Simulation summary

formula	symmetry	system	observed	theory	volume [Å³/atom]
gamma-LiAlO2	-	+1.6% biaxial strain parallel to (001)	unstrained LiAlO2 (P41212): volume = 10.43 Å³/atom (345 K, diffraction)	rigid-ion Morse (force field)	10
CuAlTe2	I-42d	-	-	SevenNet-l3i5 (machine-learned potential)	28
SrMgS2	R-3m	-	-	DFT (PBEsol)	22
Ba3BPO7	P63mc	under uniaxial strain of +1.5% in the [0001] direction	-	r2SCAN meta-GGA	16
SrSnO2	P4mm	-	-	rev-vdW-DF2	17
InGa2Al2Sb5	Cm	+2.4% biaxial strain in the (010) plane	-	PET-OMAD-S (machine-learned potential)	31
InGaAlN3	Cm	under uniaxial strain of +1.2% in the [100] direction	-	DFT (PBE)	13
In6Ga2Te7S	Amm2	at 1 GPa	-	DFT (PBE)	30
Ruddlesden-Popper Sr2TiO4	I4/mmm	-1% biaxial strain in the (110) plane	unstrained Sr2TiO4 (I4/mmm): volume = 13.58 Å³/atom (diffraction)	DFT (PBE)	14
PbCl2	Fm-3m	-	PbCl2 (Pnma): volume = 25.91 Å³/atom (diffraction)	MACE-MPA-0 (machine-learned potential)	29
Ti6BSnSi	P-6	-	-	DFT (PBEsol)	15
Pt4CoAl3	P3m1	-	-	MACE-MPA-0 (machine-learned potential)	15
Ga2SbBi	P4mm	at 6 GPa	-	PBE+D3(BJ)	22
EuIn2Si2	P4mm	-2.4% uniaxial strain along [001]	-	PET-OMat-S (machine-learned potential)	29
ordered Hf0.5Ti0.5C	C2/m	+2.4% biaxial strain parallel to (100)	-	r2SCAN meta-GGA	12
Y2In3N5	R-3m	-	-	PET-OMat-S+D3(BJ) (machine-learned potential)	13
NaFeBO3	C2/c	-	-	PBE+U	11
RbGeBr2I	P4/mmm	at 2 GPa	-	PET-MAD-S 1.6 (machine-learned potential)	33
CuFeC2O6	R-3	-1.5% biaxial strain parallel to (0001)	-	CHGNet 0.3.0 (machine-learned potential)	10
WNbCSi	R3m	-	-	SevenNet-l3i5 (machine-learned potential)	14
ordered Cd0.5Hg0.5Te	R-3m	-	-	DFT (PBE)	29
defect chalcopyrite ZnGa2Se4	I-4	+2% biaxial strain in the (001) plane	-	PET-OMat-S (machine-learned potential)	26
Cd10SSe8Te	Cm	-	-	DFT (PBEsol)	28
ordered Ge0.125Sn0.875	P-43m	under uniaxial strain of +0.8% in the [110] direction	-	optB88-vdW	35